DFT results

Ag8InAl6TcF32 in P-1, No. 2 was studied in r2SCAN, where its enthalpy of formation equals -2.7 eV/atom.
Mg2In12Sn10PTe23 in Imm2, No. 44 was studied in r2SCAN+rVV10, where its enthalpy of formation equals -0.4 eV/atom.
Within r2SCAN+U, the calcium copper oxide Ca7Cu17O24 in Pmm2, No. 25 is found to have an enthalpy of formation of -1.5 eV/atom.
Within r2SCAN+U, the lithium molybdenum oxide Li5Mo3O12 in P-1, No. 2 is found to have an enthalpy of formation of -2.1 eV/atom.
SbI3Br2Cl6 in P-1, No. 2 was studied in r2SCAN+D4, where its enthalpy of formation equals -0.5 eV/atom.
In3AsSe3 in Pmn21, No. 31 was studied in r2SCAN+rVV10, where its enthalpy of formation equals -0.6 eV/atom.
Within r2SCAN+rVV10, AgMg2GaSe4 in I-42m is found to have an enthalpy of formation of -1.0 eV/atom.
the nickel tantalum oxide Ni3Ta7O20 in C2/m, No. 12 was studied in r2SCAN, where its enthalpy of formation equals -2.7 eV/atom.
Within r2SCAN, Rh4PtCu4Zn7Ge2 in P4/mmm, No. 123 is found to have an enthalpy of formation of -0.3 eV/atom.
Within r2SCAN, ordered Hf0.25Ti0.75N in Pm-3m, No. 221 is found to have an enthalpy of formation of -1.9 eV/atom.
Experimentally, FeAl2O4 (Fd-3m) has a formation enthalpy of -1995 kJ/mol (298 K, Barin's thermochemical tables). Within r2SCAN+U, the iron aluminum oxide FeAl2O4 in Pm, No. 6 is found to have an enthalpy of formation of -2.8 eV/atom.
Within r2SCAN, ordered Hg0.25Cd0.75O in Pmn21, No. 31 is found to have an enthalpy of formation of -0.9 eV/atom.
V8GeSi9As6 in Pmm2 was studied in r2SCAN, where its enthalpy of formation equals -0.4 eV/atom.
Within HSE06, Cu2GeO3 in P63/mmc is found to have an enthalpy of formation of -1.0 eV/atom.
Within r2SCAN, NiFe8Te8 in Cmm2 is found to have an enthalpy of formation of -0.1 eV/atom.
Within PBEsol, the titanium vanadium cobalt oxide Ti3VCo2O in Fd-3m, No. 227 is found to have an enthalpy of formation of -1.1 eV/atom.